Simulation summary

r2SCAN0 run on petzite (AuAg3Te2) finished: V/N = 24 Å³/atom; vs lab value: volume 23.30 Å³/atom (diffraction)
r2SCAN+rVV10 run on GaMgAgSe3 (No. 122) finished: V/N = 25 Å³/atom
HSE06 run on monoclinic HfO2 finished: V/N = 12 Å³/atom; vs lab value: volume 11.53 Å³/atom (diffraction)
r²SCAN run on Y3RuAl3Si2 (P-62m) finished: V/N = 19 Å³/atom
r²SCAN run on Al4La2O9 (No. 55) finished: V/N = 12 Å³/atom
r2SCAN+rVV10 run on Sn4Al2O11 (No. 2) finished: V/N = 12 Å³/atom
r²SCAN run on tetragonal LaC2 (No. 139) finished: V/N = 17 Å³/atom; vs lab value: volume 16.95 Å³/atom (diffraction)
r²SCAN run on Fe2DySiC (No. 63) finished: V/N = 14 Å³/atom
r²SCAN run on Nb7SrO9 (No. 123) finished: V/N = 13 Å³/atom
OFR2 run on BeNi4Co (No. 123) finished: V/N = 10 Å³/atom
r²SCAN run on Ir2Y6O (No. 14) finished: V/N = 24 Å³/atom
r²SCAN run on Sn2Co2Th (No. 129) finished: V/N = 20 Å³/atom